DFT results

monoclinic Y2TeSeF2 (C2/m) was studied in DFT (r2SCAN), where its static dielectric constant ε_0 equals 18.1. wurtzite boron nitride was studied in DFT-PBEsol, where its static dielectric constant ε_0 equals 6.8. Experimentally, BN (phase not stated) has a static permittivity of 4.1 (298 K). Within DFT-PBEsol, FrPb2F5 (I4/mmm) (remark: doubtful: two programs disagree under PBEsol) is found to have a static dielectric constant ε_0 of 19.4. Within SG4, tetragonal TiGeO4 (I-4m2) (ε_biax = -2.4% in the (110) plane) is found to have a static dielectric constant ε_0 of 17.2. triclinic Ba4Sn3GeO12 (P1) was studied in DFT (r2SCAN), where its static dielectric constant ε_0 equals 11.5. tetragonal SrCaO2 (I4_1/amd) was studied in r²SCAN+D3(BJ), where its static dielectric constant ε_0 equals 18.9. trigonal MgZn5S4Se2 (P3m1) ((0001) biaxial strain, ε_∥ = +2%, ε_⊥ = 0) was studied in DFT-PBEsol, where its static dielectric constant ε_0 equals 9.6. Within DFT-PBEsol, orthorhombic AlB2PAs2 (Imm2) (remark: doubtful) is found to have a static dielectric constant ε_0 of 11.3. orthorhombic strontium metasilicate (P2_12_12_1) (same cell size and shape as BaSiO3) was studied in DFT (r2SCAN), where its static dielectric constant ε_0 equals 8.6. In the lab, unstrained SrSiO3 (C2/c) shows a static permittivity of 7 (approximate value). Within DFT-PBEsol, monoclinic Cu2SiS3 ((001) biaxial strain, ε_∥ = +3%, ε_⊥ = 0) (remark: doubtful) is found to have a static dielectric constant ε_0 of 11.6. monoclinic Ba2AgAuO4 (C2/m) was studied in DFT-PBEsol (remark: doubtful), where its static dielectric constant ε_0 equals 18.5. orthorhombic NaHCl2 (Pnnm) was studied in r²SCAN+D3(BJ)-ATM, where its static dielectric constant ε_0 equals 9.8. Within DFT (r2SCAN), γ-dicalcium silicate is found to have a static dielectric constant ε_0 of 7.6. cubic Sc5AgS8 (F-43m) was studied in DFT-PBEsol (remark: doubtful), where its static dielectric constant ε_0 equals 15.5. monoclinic K2Li2ThO4 (C2/m) (ε_biax = -1.5% in the (001) plane) was studied in DFT (r2SCAN), where its static dielectric constant ε_0 equals 10.0. Within DFT-PBEsol, K2AgAs (Cmcm) (remark: doubtful) is found to have a static dielectric constant ε_0 of 12.0. Within DFT-PBEsol, monoclinic Ba2SrCaO4 (P2/m) is found to have a static dielectric constant ε_0 of 52.4. rhombohedral RbYIn2Br6 (R3) (same cell size and shape as RbYIn2Cl6) was studied in DFT (r2SCAN), where its static dielectric constant ε_0 equals 10.8. Within DFT (r2SCAN), monoclinic SnGeS4 (Pc) is found to have a static dielectric constant ε_0 of 8.6. Within DFT (r2SCAN), trirutile-type magnesium tantalate (ε_biax = +1.5% in the (001) plane) is found to have a static dielectric constant ε_0 of 33.5. When unstrained MgTa2O6 (P42/mnm) is measured, the static permittivity is 30.5 (powder, microwave dielectric measurement). Within DFT-PBEsol, tetragonal AgInGeS4 (I-4) is found to have a static dielectric constant ε_0 of 9.8. triclinic AgZn3InS5 (P1) (P = 1 GPa) was studied in DFT (r2SCAN), where its static dielectric constant ε_0 equals 8.7. trigonal Rb2LaScS4 (P-3m1) (same cell size and shape as Rb2YScS4) was studied in DFT (r2SCAN), where its static dielectric constant ε_0 equals 12.5. Within DFT-PBEsol, wurtzite-derived Zn2PN3 (uniaxial strain ∥ [100]: -1%) is found to have a static dielectric constant ε_0 of 10.7.